Calculated properties

* WC-type TaC (space group No. 187): DFT-r2SCAN atomic volume 11.5 A^3/atom [expt.: TaC (Fm-3m): volume 11.04 Å³/atom (diffraction)]
* ordered AlP0.6As0.2Sb0.2 (space group No. 160): MACE-MPA-0 (machine-learned potential) ΔHf -0.46 eV atom⁻¹
* LuHf2Ir3Co3In3 (space group No. 44): DFT-PBEsol (remark: not the ground state) magnetic moment per atom 0.18 μB/atom
* InAl5 (space group P4/mmm): PET-OMAD-S (machine-learned potential) bulk modulus K 66 GPa
* Ga2NP (space group No. 115): PBEsol+D4 (remark: doubtful) static dielectric constant 13.8
* MgTiPtIr (space group F-43m): PET-OMat-S (machine-learned potential) ΔHf -0.77 eV atom⁻¹
* Ni2In-type MnCoGe, +3% strain applied along the [11-20] axis: PBEsol+SOC DOS within ~0.2 eV of EF 0.824 states/eV per atom, highest spin magnetic moment among all atomic sites 2.910 μ_B, magnitude of the largest atomic orbital magnetic moment 0.020 μ_B [expt.: MnCoGe (hexagonal Ni2In-type, P63/mmc): ordered moment 2.4 μB (for Mn, NMR)]
* V2TiMoS8 (space group Pmm2): HSE06+D3(BJ) DOS within ~0.4 eV of EF 0.145 states/eV per atom, spin polarisation near the Fermi level 20.90 %, highest spin magnetic moment among all atomic sites 0.930 μ_B
* CaMg2NSb (space group No. 123): DFT-HSE06 calculated VBM–CBM gap 0.66 eV
* Cs2SnSb2 (space group Ibam): LAK (remark: doubtful: it includes the strain energy of another functional's geometry) ΔHf -0.48 eV atom⁻¹
* HfNbRuN3 (space group P312): DFT-r2SCAN density 10.57 g cm⁻³, mean nearest-neighbor separation 2.212 angstrom, a-axis lattice constant 5.178 angstrom, unit-cell parameter c 5.610 angstrom, mean Ru-site bond distance (CN = 6) 2.228 angstrom
* Pd4AuSn (space group No. 12), -0.75% strain applied along the [001] axis: SevenNet-0 (machine-learned potential) E_strained − E_unstrained 0.139 meV per atom, uniaxial tensile stress (negative in compression) -0.389 GPa
* BaCaMg (space group No. 107): r²SCAN+SOC DOS within ~0.2 eV of EF 1.039 states/eV per atom, mean magnitude of the group velocity on the Fermi surface 3.399 10⁵ m/s
* MgZn2P2 (space group No. 164): MS2 calculated VBM–CBM gap 0.81 eV
* Pt4Ag6LiAu (space group No. 139): DFT-PBEsol bulk modulus K 154 GPa
* chalcopyrite CdGeP2 (space group No. 122): DFT-HSE06 atomic volume 22.5 A^3/atom [expt.: volume 22.15 Å³/atom (diffraction)]